Simulation summary

A neutral tellurium vacancy (site 1 of 4) in Rb1 Sc5 Te8 [C2/m] (28-atom cell) was studied in B1WC (remark: doubtful: the k-mesh, or the interpolation on it, may be too coarse), where its computed widest band gap in the vicinity of the Fermi level equals 0.617 eV, its cell spin magnetic moment equals 2 μB and its largest on-site spin moment equals 0.198 μB. An antimony-for-germanium substitution (10-fold site) in ordered Hf0.25Ti0.75Ge0.5Si1.5 [C2] (1 in 6) was studied in hybrid DFT (HSE06) (remark: doubtful: it includes the strain energy of another functional's geometry), where its substitutional energy equals 0.65 eV. The (010) surface plane of Al2Te3 (aluminum telluride) [Cc] (19.0 Å film) was studied in rev-vdW-DF2 (remark: doubtful: it includes the strain energy of another functional's geometry), where its specific surface energy equals 0.43 J/m2. A lithium-for-tungsten substitution in orthorhombic tungsten diphosphide (1 in 12) was studied in DFT (PBEsol), where its substitutional energy equals 1.61 eV. Within HISS, the (100) Cl5 Cs2 Ni1 surface [I4mm] (14.4 Å film) is found to have a net magnetization of 0.12 μB per atom. Within DFT (PBEsol), D019 MoCo3 is found to have a unit cell dimension a of 5.039 Å, a lattice parameter c of 4.030 Å, a calculated density of 10.22 g/cc, a mean nearest-neighbor separation of 2.462 Å and a mean separation ⟨d⟩ between cobalt and its 12 closest neighbors of 2.498 Å. In experiments on it, a = 5.125, c = 4.112 Å (diffraction). Within DFT (r2SCAN), a phosphorus-for-antimony substitution in permingeatite (Cu3SbSe4) (1 in 4) is found to have a D(E) averaged from about 0.4 eV below to about 0.4 eV above E_F of 0.285 states/eV per atom. Within r²SCAN+D3(BJ), a freestanding sheet of Ge1 In1 S3 [C2/m] (1 layer) is found to have an enthalpy of formation of -0.52 eV per atom. Within HISS, the (100) Ga2 Mo1 Nb2 surface [P4/mbm] (13.5 Å film) is found to have a computed E_g of 0.00 eV. The (001) surface plane of lapieite (CuNiSbS3) (12.1 Å film) was studied in hybrid DFT (HSE06), where its computed E_g (direct) equals 1.843 eV. Sb substituting for Se (site 2 of 4) in HfSeTe [Pm] (1 in 8) was studied in rev-vdW-DF2, where its D(E) averaged from about 0.4 eV below to about 0.4 eV above E_F equals 0.239 states/eV per atom. A tin-for-tantalum substitution (7-fold site) in B4 Ta3 [Immm] (1 in 15) was studied in r²SCAN+D3(BJ)+SOC, where its D(E) averaged from about 0.4 eV below to about 0.4 eV above E_F equals 0.257 states/eV per atom.